Simulation summary

HfZrS4 in P2/m, -2% biaxial strain in the (100) plane by PBEsol (remark: doubtful) => mean electron effective mass 0.42 m_e
Ta$_2$O$_5$ in Pmmn, -2.25% equibiaxial strain in (100), other strain components zero by rev-vdW-DF2 => mean electron effective mass 0.40 m_e
YGaAl4N6 in Cm, +1% biaxial strain in the (001) plane by PBE => mean electron effective mass 0.28 m_e
CdZnTe$_2$ in R3m, +2% equibiaxial strain in (0001), other strain components zero by PBE => mean electron effective mass 0.06 m_e
defect chalcopyrite CdGa$_2$Se$_4$ by rSCAN => mean electron effective mass 0.16 m_e; vs measured: electron mass 0.14 m_e (single crystal, 13 K, analysis of measured exciton spectra)
K2SnBr6 in P21/c, -0.5% biaxial strain in the (001) plane by PBEsol => mean electron effective mass 0.55 m_e
Ba$_2$PbHf$_3$O$_9$ in P4/mmm by PBEsol => mean electron effective mass 0.89 m_e
CsSbP$_2$O$_8$ in P$\bar{3}$, +0.8% [0001] uniaxial strain by PBEsol => mean electron effective mass 1.04 m_e
CsPbBr2Cl in P4/mmm, -1.6% biaxial strain in the (100) plane by WC => mean electron effective mass 0.19 m_e
CrI2, sheet by WC (remark: doubtful) => mean electron effective mass 1.06 m_e
PbMgSe2 in P3m1 by TASK => mean electron effective mass 0.52 m_e
cubic CsPbBr3 in Pm-3m, +2.25% shear strain between [001] and [110] by LAK => mean electron effective mass 0.26 m_e
SrAl$_2$HfO$_6$ in R32 by PBE => mean electron effective mass 0.64 m_e
HfTiI8 in P2, -1% uniaxial strain along [100] by PBE+D3(BJ) (remark: doubtful) => mean electron effective mass 2.21 m_e
K$_4$CdP$_2$ in R$\bar{3}$m, -0.8% [11$\bar{2}$0] uniaxial strain by r2SCAN => mean electron effective mass 0.29 m_e
WMoS$_2$Se$_2$ in P3m1 by GFN1-xTB (tight binding) => mean electron effective mass 0.97 m_e
LaPO$_4$ in Cmcm by LDA (remark: doubtful) => mean electron effective mass 5.14 m_e
Y3Sc2GaN6 in P3m1 by PBE => mean electron effective mass 0.29 m_e
S in P3$_2$21, +1.5% equibiaxial strain in (0001), other strain components zero by rev-vdW-DF2 => mean electron effective mass 0.63 m_e
SnSi$_2$O$_6$ in C222 by PBE => mean electron effective mass 0.62 m_e
ScAl2InO6 in R3 by PBEsol => mean electron effective mass 0.41 m_e
YAlN$_2$ in P3m1 by PBE => mean electron effective mass 0.31 m_e
NaO$_3$F in P2$_1$3 by PBEsol => mean electron effective mass 4.53 m_e
In2AlP2As in Cm by LDA => mean electron effective mass 0.08 m_e